First-principles data

Crystal	Symmetry	Case	Functional	Remark	Result	experiment
coesite (SiO2)	C2/c	+2.25% biaxial strain in the (001) plane	non-SCC DFTB (tight binding)	-	volume 11.3 Å3/atom	unstrained SiO2 (C2/c): volume 11.38 Å³/atom (diffraction)
C15 ZrMn2	Fd-3m	-	PET-OMat-S (machine-learned potential)	-	formation energy -0.24 eV atom⁻¹	ZrMn2 (P63/mmc): formation enthalpy -66.6 kJ/mol (high-temperature drop calorimetry)
Ge2ZrNbO6	P4/mmm	-	SevenNet-l3i5 (machine-learned potential)	-	lowest ω_opt(Γ) (< 0 if imaginary) -270.2 cm⁻¹	-
ScB5P6	Amm2, orthorhombic	on the lattice of AlB5P6	vdW-DF-cx	-	electronic density of states near the Fermi level (within about 0.4 eV) 0.167 states/eV per atom	-
Sc2GaAlSe6	Cm, monoclinic	-	SevenNet-l3i5+D3(BJ) (machine-learned potential)	-	incompressibility 52 GPa	-
sodium indate	R-3m, rhombohedral	+2.4% biaxial strain in the (0001) plane	DFT (PBE)	-	volume 13.4 Å3/atom	-
La2FeAlO6	R-3, rhombohedral	+3% biaxial strain in the (0001) plane	DFT (PBEsol)	-	perpendicular strain ε⊥ along the (0001) normal -2.100 %	-
GeSi2N4	Cc, monoclinic	-	DFT (PBEsol)	-	volume 10.1 Å3/atom	-
B1 scandium monoselenide	-	-	DFT (PBE)	-	incompressibility 82 GPa	-
chalcopyrite LiInTe2	I-42d	+4.5% biaxial strain in the (001) plane, other dimensions held	HSE06 hybrid DFT	-	calculated bandgap energy 1.93 eV	unstrained LiInTe2 (chalcopyrite, I-42d): band gap 1.46 eV
Li2PdSe2	Immm, orthorhombic	-	SevenNet-l3i5 (machine-learned potential)	-	lowest ω_opt(Γ) (< 0 if imaginary) 43.80 cm⁻¹	-
NbMoNi4Al2	P4/mmm, tetragonal	+3% shear strain between [001] and [100]	DFT (PBE)	-	electronic density of states near the Fermi level (within about 0.2 eV) 0.606 states/eV per atom	-
Cs2PtC2	P-3m1, trigonal	-2.25% biaxial strain in the (10-10) plane	PET-OMat-S (machine-learned potential)	-	volume 29.3 Å3/atom	unstrained Cs2PtC2 (P-3m1): volume 28.71 Å³/atom (diffraction)
Al4P3	R-3m, rhombohedral	-	r2SCAN+rVV10	doubtful	electronic density of states near the Fermi level (within about 0.2 eV) 0.172 states/eV per atom	-
Al2PSb	R3m, rhombohedral	at 2 GPa	PBEsol+D3(BJ)	-	calculated direct gap Eg,dir 0.448 eV	-
lithium metathiogermanate	Cc, monoclinic	+2.25% shear strain between [001] and [010]	DFT (PBE)	-	strain energy 0.762 meV/atom; τ 0.522 GPa	-
TiSiC2	P63mc, hexagonal	-	PBE+SOC	-	volume 11.8 Å3/atom	-
cubic perovskite potassium magnesium trifluoride	-	+3% uniaxial strain along [110], other dimensions held	GW (G0W0 from PBE)	-	calculated bandgap energy 11.12 eV	-
GeSi5	P3m1	on the lattice of SnSi5	DFT (PBEsol)	-	elastic stiffness constant C33 147.3 GPa; elastic stiffness constant C44 51.02 GPa; Poisson's ratio νH in the Hill approximation 0.149; longitudinal sound velocity vl (polycrystalline) 7.145 km/s; transverse wave speed cT in a polycrystalline solid 4.587 km/s; Debye temperature ΘD from the average sound velocity 533.8 K	-
alpha-tin	Fd-3m, cubic	-	RPBE	-	volume 38.1 Å3/atom	volume 34.19 Å³/atom (diffraction)
HfAg5Sn2	Pmm2, orthorhombic	-	r2SCAN meta-GGA	-	longest Hf bond length in the first coordination shell 3.281 angstrom	-
Ge7Si	C2/m, monoclinic	+0.5% biaxial strain in the (001) plane	DFT-LDA	-	calculated bandgap energy 0.31 eV	-
CsHgMoS4	F-43m, cubic	-	DFT (PBEsol)	-	volume 47.3 Å3/atom	-
chromium disulfide	P-3m1, trigonal	-	r2SCAN meta-GGA	-	electronic density of states near the Fermi level (within about 0.2 eV) 0.482 states/eV per atom; average electron speed at the Fermi level 4.077 10⁵ m/s; spin polarisation near the Fermi level 67.12 %; max. atomic spin moment ms 2.551 μ_B	-
AlB2-type zirconium diboride	-	-	SCAN	-	volume 10.2 Å3/atom	volume 10.18 Å³/atom (diffraction)
HfZr2TiSi4	Pm, monoclinic	+2% biaxial strain in the (001) plane	PET-OMat-S (machine-learned potential)	-	strain energy 10.53 meV/atom; mean in-plane stress σ∥ (positive = tensile) 4.881 GPa	-
Sc4InB2N7	Cm, monoclinic	-	DFT (PBE)	-	shortest center-to-vertex distance in the B coordination polyhedron 1.380 angstrom; longest B bond length in the first coordination shell 1.420 angstrom	-
Cd3HgS4	P3m1, trigonal	on the lattice of Cd3HgSe4	PET-OMAD-S (machine-learned potential)	without LO-TO splitting	ω_max(Γ) 244 cm⁻¹	-
8H-silicon carbide	P63mc, hexagonal	-	DFT (PBEsol)	-	orientationally averaged effective hole mass (harmonic average) 0.626 m₀	SiC (α, P63mc): hole mass 1 m_e (weighted average)
CuPt-ordered Ga2PAs	R3m, rhombohedral	+0.5% uniaxial strain along [11-20]	HSE06@PBE	-	calculated direct gap Eg,dir 1.468 eV	GaP0.5As0.5 (alloy, F-43m): smallest direct gap 2.04 eV (polycrystal, 1e+17 carriers per cm³, 300 K, electroreflectance)
willemite-II Si3N4	I-43d	at 1.5 GPa	PW91	doubtful: it includes the strain energy of another functional's geometry	enthalpy difference with respect to the P31c structure 79.00 meV/atom	-
NaMnAs	P4/nmm, tetragonal	-	DFT-LDA	doubtful: the gap is so narrow that the bands may be inverted	CBM effective mass 1.53 m₀	-